First-principles data

Task: estimate the DFT-r2SCAN result for the Cᵢ[0] defect in Zr₂CN (P4/mmm, #123) (calculated in a cell of 32 atoms).
Answer: largest shift of a host atom 0.312 Å

Task: estimate the MACE-MPA-0+D3(BJ) (machine-learned potential) result for a neutral S vacancy in orthorhombic SiS2 (Ibam) (36-atom cell, S-rich).
Answer: formation energy 3.02 eV

Q: What does DFT-PBEsol give for a neutral Ga vacancy in InGaO3 (R3c) (40-atom cell)?
A: The computed widest gap near the Fermi level is 1.720 eV and the computed gap between filled and empty levels is 0.000 eV.
In experiments on undoped InGaO3 (β-Ga2O3 type, C2/m), the band gap is 3.3 eV (approximate).

Q: What does PBEsol+D3(BJ) give for Te-I?
A: The computed gap between filled and empty levels is 0.000 eV.

Q: What does PET-MAD-S 1.6 (machine-learned potential) give for the (100) surface of C54 TiSi₂ (Fddd, #70) (film 4.7 angstroms in thickness)?
A: The surface energy is 2.09 J/m².

Q: What does DFT-r2SCAN give for Ta₃Nb₂C₅ (C2/m, #12)?
A: The lattice constant a is 9.998 Å, the lattice constant b is 4.475 Å and the lattice constant c is 7.068 Å.

Q: What does vdW-DF-C09 give for a freestanding sheet of GaS (R3̄m, #166) (3-layer)?
A: The ionization energy is 5.66 eV.
In experiments on GaS (P63/mmc), the ionisation energy is 6.5 eV (ultraviolet photoemission in ultrahigh vacuum).

Q: What does PBEsol+U give for the (010) surface of ScCu₂InO₄ (C2/m, #12) (film 4.9 angstroms in thickness)?
A: The electron affinity is 3.64 eV.